At the SevenNet-l3i5 (machine-learned potential) level, CsRb₃Cu₂O₄ (#38) shows a frequency of the lowest Γ-point optical mode (negative values denote imaginary frequencies) of 47.78 cm-1. According to r2SCAN, CuNiSi₄ (#166) has a D(E) averaged from about 0.2 eV below to about 0.2 eV above EF of 0.282 states/eV per atom. According to r²SCAN+rVV10, ZrMoS₄ (#160) has a D(E) averaged from about 0.2 eV below to about 0.2 eV above EF of 0.311 states/eV per atom. According to PBEsol+D3, BaSnF₆ (#225) ((001) in-plane biaxial strain of +0.8%) has a cell volume per atom of 23.9 Å³/atom. According to optB88-vdW, LiLaRhSb (#216) has a Poisson's ratio (Hill) of 0.309, a vL (polycrystal) of 4.289 km s⁻¹, a shear sound speed (polycrystalline) of 2.255 km s⁻¹ and a Debye temperature from elastic constants of 274.0 K. According to r2SCAN, ZnV₂O₆ (#38) ((001) plane strained biaxially by +2%, remaining dimensions unchanged) has a frequency of the lowest Γ-point optical mode (negative values denote imaginary frequencies) of 49.00 cm-1, an average high-frequency dielectric constant of 3.736 and a n∞ (orientational average) of 1.933. At the PBEsol level, ordered Mg₀.₆Zn₀.₄O (#166) (pressure: 2 GPa) shows a calculated Eg of 2.89 eV. At the Stillinger-Weber (force field) level, Cd₆SeS₃Te₂ (#5) ([100], [010] shear strain component = +2.4%) (remark: without LO-TO splitting) shows an ω_max(Γ) of 366 cm-1. According to r²SCAN+D4+SOC, InB3P3Sb (R3m) has a cell volume per atom of 16.2 Å³/atom. According to PBEsol, ordered In₀.₅Al₀.₅P (#115) ((100) in-plane biaxial strain of -1.5%) (remark: doubtful) has a static dielectric constant ε0 of 11.9. According to LDA, Pt2CuAl (Cmmm) has a formation enthalpy of -0.66 eV/atom. At the r2SCAN level, CuO (#131) (uniaxial strain ε = +1.2% along [001]) shows a cell volume per atom of 10.7 Å³/atom. As measured, unstrained CuO (C2/c) has a volume of 10.13 Å³/atom (diffraction). At the PBEsol level, ordered Hf₀.₅Ti₀.₅Ru (#225) (remark: doubtful) shows an average electron speed at the Fermi level of 4.714 10⁵ m/s. At the PBEsol level, In₂Al₅As₆Sb (#160) ((0001) in-plane biaxial strain of -1.5%) shows an elastic strain energy of 4.216 meV/atom and an average of the two in-plane principal stresses (tension taken as positive) of -1.911 GPa. At the MACE-MPA-0 (machine-learned potential) level, Au₉InSb₂ (#164) shows a Voigt–Reuss–Hill shear modulus of 3.76 GPa, an isotropic Young's modulus in the Voigt–Reuss–Hill (VRH) scheme of 11.14 GPa, an elastic stiffness c11 of 106.1 GPa, an elastic stiffness c12 of 99.92 GPa, an elastic stiffness c13 of 107.1 GPa and an elastic stiffness c33 of 114.9 GPa. According to HSE06, CrSn₂ (#180) (remark: not the ground state) has a D(E) averaged from about 0.2 eV below to about 0.2 eV above EF of 0.438 states/eV per atom, a spin polarisation in the vicinity of the Fermi level of 4.70 % and a highest spin magnetic moment among all atomic sites of 4.288 μB. At the r2SCAN level, NaHI₂ (#140) shows a frequency of the lowest Γ-point optical mode (negative values denote imaginary frequencies) of 10.99 cm-1, an average high-frequency dielectric constant of 3.765, a n∞ (orientational average) of 1.940 and a signed birefringence (nε − nω) of -0.304. At the PET-MAD-S 1.6 (machine-learned potential) level, MgHg₃SeTe₃ (#160) shows a cell volume per atom of 33.5 Å³/atom. According to HSE06, Ca₂RhCuGa (#44) (pressure: 1 GPa) has a frequency of the lowest Γ-point optical mode (negative values denote imaginary frequencies) of 105.0 cm-1. According to WC, Ni₃SbSn₂ (#191) has a calculated Eg of 0.00 eV. According to r²SCAN+D3(BJ), Cd₃ZnSe₃Te (#156) has a calculated Eg of 1.00 eV. At the PBEsol level, In₄P₂AsSb (#82) shows an elastic stiffness c44 of 35.96 GPa, a Poisson's ratio (Hill) of 0.294, an empirical-model Hv of 4.078 GPa, a vL (polycrystal) of 4.183 km s⁻¹, a shear sound speed (polycrystalline) of 2.260 km s⁻¹ and a Debye temperature from elastic constants of 246.8 K. At the r2SCAN level, TiAs₂O₆F₂ (#147) (remark: doubtful) shows a hole effective mass (harmonic mean over directions) of 4.158 mₑ. At the LDA level, ZrRuCl₆ (#157) shows a calculated Eg of 1.30 eV. At the LDA level, ordered Mg₀.₅Zn₀.₅O (#160) ((101̄0) plane strained biaxially by +3.6%, remaining dimensions unchanged) shows an elastic strain energy of 28.10 meV/atom and an average of the two in-plane principal stresses (tension taken as positive) of 10.07 GPa. At the AM05 level, Tl₂HgSiSe₄ (#121) ([110], [001] shear strain component = +3.6%) shows an elastic strain energy of 0.758 meV/atom and a shear component of the stress tensor of 0.249 GPa. According to r2SCAN, anatase HfO₂ (uniaxial strain ε = +2% along [001]) has an elastic strain energy of 2.460 meV/atom and a uniaxial stress (tension positive) of 2.999 GPa. At the HSE06 level, Rb₂LaBiS₄ (#10) (pressure: 4 GPa) shows a frequency of the lowest Γ-point optical mode (negative values denote imaginary frequencies) of 40.01 cm-1. According to PBEsol, BeZnPb2As4 (I-42m) has a D(E) averaged from about 0.2 eV below to about 0.2 eV above EF of 0.083 states/eV per atom, a Voigt–Reuss–Hill shear modulus of 29.24 GPa, an isotropic Young's modulus in the Voigt–Reuss–Hill (VRH) scheme of 75.04 GPa, an elastic stiffness c11 of 85.25 GPa, an elastic stiffness c12 of 44.97 GPa and an elastic stiffness c13 of 44.60 GPa. According to r2SCAN, Rh₃Al (#221) (lattice parameters set to Rh₃Ga values) has an electron-phonon coupling constant λ of 0.443 and a conduction-electron mean free path at 300 K of 4.537 nm. At the r²SCAN+rVV10 level, RuCoAl (#63) ((001) in-plane biaxial strain of +1.6%) shows a D(E) averaged from about 0.2 eV below to about 0.2 eV above EF of 0.593 states/eV per atom, a spin polarisation in the vicinity of the Fermi level of -42.62 %, a highest spin magnetic moment among all atomic sites of 2.129 μB, an elastic strain energy of 7.315 meV/atom and an average of the two in-plane principal stresses (tension taken as positive) of 5.749 GPa. At the BEEF-vdW level, CdHg2S2Se (R3m) (remark: without LO-TO splitting) shows an ω_max(Γ) of 257 cm-1.